Simulation summary

chalcopyrite magnesium silicon phosphide, single point on the r2SCAN geometry
functional: G₀W₀@r²SCAN
theoretical smallest direct gap: 2.34 eV
expt.: band gap = 2.03 eV (chalcopyrite, 298 K, pseudodirect, E perpendicular to c, photoconductivity)

scheelite SrWO4 (I41/a)
functional: HSE06, corrected for spin-orbit coupling
theoretical smallest direct gap: 6.13 eV

sodium triborate (NaB<sub>3</sub>O<sub>5</sub>) (P2<sub>1</sub>/c, monoclinic)
functional: PBE0
theoretical smallest direct gap: 7.80 eV

Ba<sub>3</sub>Er<sub>2</sub>P<sub>4</sub>S<sub>16</sub> (Pbcn, orthorhombic), single point on the r2SCAN geometry
functional: LC-ωPBE
remark: 4f levels left out
theoretical smallest direct gap: 8.56 eV

Ba<sub>2</sub>SmInSe<sub>5</sub> (Cmc2<sub>1</sub>, orthorhombic)
functional: B3LYP
remark: 4f levels left out
theoretical smallest direct gap: 2.32 eV

monoclinic B2S3 (P21/c)
functional: r²SCAN-L
theoretical smallest direct gap: 2.51 eV

wolframite-type magnesium molybdate (P2/c, monoclinic)
functional: PBE+U
theoretical smallest direct gap: 2.69 eV
expt.: MgMoO4 (C2/m): optical gap = 4.97 eV (the energy at which the edge's Urbach tails converge, from 100 to 500 K, by optical absorption, on a single crystal)

haydeeite (Cu<sub>3</sub>Mg(OH)<sub>6</sub>Cl<sub>2</sub>)
functional: r²SCANh
theoretical smallest direct gap: 3.07 eV

smithsonite (ZnCO3) (R-3c)
functional: HSE06+D3
theoretical smallest direct gap: 6.89 eV

bismuth copper oxyselenide (BiCuOSe) (P4/nmm, tetragonal), single point on the r2SCAN geometry
functional: r²SCAN0
theoretical smallest direct gap: 2.12 eV

dithallium tritelluride (Tl<sub>2</sub>Te<sub>3</sub>) (Cc, monoclinic)
functional: HSE06
theoretical smallest direct gap: 1.21 eV
expt.: Tl2Te3 (C2/c): band gap = 0.68 eV

yellow-phase CsSnI3 (Pnma)
functional: r²SCAN0
theoretical smallest direct gap: 3.65 eV

cubic perovskite CsCaCl3 (Pm-3m)
functional: HSE06
theoretical smallest direct gap: 6.91 eV

Sr-åkermanite (Sr2MgSi2O7) (P-421m), on the r2SCAN structure
functional: LC-ωPBE
theoretical smallest direct gap: 12.16 eV

rhombohedral bismuth(III) telluride (R-3m, rhombohedral)
functional: r²SCAN0
theoretical smallest direct gap: 1.84 eV
expt.: smallest direct gap = 0.18 eV

BaHgSe<sub>2</sub> (Pmc2<sub>1</sub>, orthorhombic)
functional: r²SCAN0
theoretical smallest direct gap: 2.48 eV
expt.: band gap = 1.56 eV (optical diffuse reflectance spectroscopy)